ZnBr2, neutral Br monovacancy in a sheet, 36-site supercell | DFT-HSE06 | E_vac − EF 3.52 eV
In5AlAs6 (C2), neutral As-on-In antisite (site 4 of 5), 36-atom cell, from the pure elements | MS-B86bl (remark: doubtful: it includes the strain energy of another functional's geometry) | formation enthalpy 1.67 eV
CdSnZn2Te4 (#12), (100) facet, thickness t = 13.7 Å | optPBE-vdW | E_vac − EF 4.72 eV
ilmenite NiTiO3 | DD-RSH-CAM (remark: not the ground state) | calculated width of the largest electronic gap close to EF 5.182 eV | calculated energy of the lowest unoccupied state relative to the highest occupied state 5.182 eV | highest spin moment of any atom 1.811 μB [experimental value: ordered moment 2.25 μB (powder, for Ni, neutron diffraction)]
Cu9Sn2Sb (C2/m) | DFT-PBEsol | density of states within about 0.4 eV of the Fermi energy 0.293 states/eV per atom
ScRh6P4 (#174), Pt replacing Rh (11-fold site), 1-in-18 replacement | optPBE-vdW (remark: doubtful: it includes the strain energy of another functional's geometry) | energy of substitution 0.55 eV
SrLaIr (#11), Pt replacing Ir, 1-in-8 replacement | DFT-PBEsol | energy of substitution -1.06 eV
beta-B3Si, O replacing B (site 2 of 4), 1-in-48 replacement | DFT-HSE06 | calculated width of the largest electronic gap close to EF 1.044 eV | calculated energy of the lowest unoccupied state relative to the highest occupied state 0.000 eV [experimental value: undoped B3Si (Imma): band gap 2.0 eV (diffuse reflectance)]
RbMg4Sb3 (#166), In replacing Mg (4-fold site), 1-in-16 replacement | DFT-HSE06 (remark: doubtful) | net spin magnetic moment per cell 0.500 μB | highest spin moment of any atom 0.091 μB
IrRhIn2 (#225), Co replacing Ir, 1-in-8 replacement | DFT-r2SCAN (remark: doubtful) | net spin magnetic moment per cell 1.154 μB
Nb2FeGa3 (#194), (10-10) facet, thickness t = 8.7 Å | PBEsol+DMFT | maximum dynamically screened moment of a d shell in the paramagnetic state 0.586 μB | largest instantaneous d-shell magnetic moment 1.892 μB | quasiparticle mass enhancement 1/Z 1.419
MgMnCu2S4 (#121), (100) facet, thickness t = 8.0 Å | DFT-HSE06 | magnetic moment 0.38 μ_B/atom